compound & symmetry & case & theory & remark & result & experiment \\
\hline
zirconium dioxide & Pbcn, orthorhombic & - & DFT-PBEsol & - & average high-frequency dielectric constant 5.165; n$_{avg}$ (long-wavelength limit, mean over directions) 2.273 & ZrO2 (cubic, Fm-3m): refractive index = 2.16; ZrO2 (phase not stated): electronic permittivity = 4.8 (refractive index squared) \\
Sr$_{2}$ScNbO$_{6}$ & Pmm2, orthorhombic & on the lattice of Ba2ScNbO6 & DFT-PBEsol & doubtful & m$_{h}$* (harmonic average over directions) 1.504 mₑ & - \\
β-silicon nitride & - & +1.5% biaxial strain in the (0001) plane & HSE06@PBE & - & calculated energy band gap 5.8 eV & unstrained Si3N4 (amorphous): band gap = 5.0 eV (298 K) \\
HfTi$_{2}$VSi$_{4}$ & Pmm2, orthorhombic & - & DFT-PBEsol & - & mean atomic volume 15 Å^3/atom & - \\
Cd$_{3}$Be$_{3}$SSe$_{5}$ & P3m1, trigonal & - & DFT-PBE & - & C13 35.58 GPa; C33 136.0 GPa; C44 18.19 GPa; Voigt-Reuss-Hill Poisson ratio ν$_{VRH}$ 0.319; polycrystalline P-wave velocity 4.207 km s⁻¹; polycrystalline transverse sound velocity 2.169 km s⁻¹ & - \\
Na3BrI2 & P-3m1 & +3% biaxial strain in the (0001) plane & DFT-PBE & - & lowest optical phonon frequency at Γ (imaginary shown as negative) 40.30 cm^-1; average high-frequency dielectric constant 3.147 & - \\
Ti$_{2}$Ru$_{3}$RhAl$_{2}$ & P4/mmm, tetragonal & - & DFT-PBEsol & - & formation energy from the elements -0.8 eV per atom & - \\
Ti7Ru3Al4 & P4mm & - & DFT-PBE & - & mean atomic volume 16 Å^3/atom & - \\
InGaCuO$_{4}$ & R3m, rhombohedral & - & r2SCAN+D4 & - & calculated energy band gap 0.0 eV & - \\
WMoSeTe$_{3}$ & Pm, monoclinic & -1% biaxial strain in the (001) plane & PBE+D3(BJ) & - & DOS within ~0.4 eV of E$_{F}$ 0.316 states/eV per atom; strain energy E$_{s}$ 1.940 meV per atom; mean biaxial stress (tension positive) -1.383 GPa & - \\
Rh$_{2}$Sb & Fm$\bar{3}$m, cubic & - & DFT-r2SCAN & - & mean atomic volume 18 Å^3/atom & Rh2Sb (Pnma): volume = 15.89 Å³/atom (diffraction) \\
Co3Cu4Pt & P3m1 & - & SevenNet-0 (machine-learned potential) & - & C44 30.84 GPa & - \\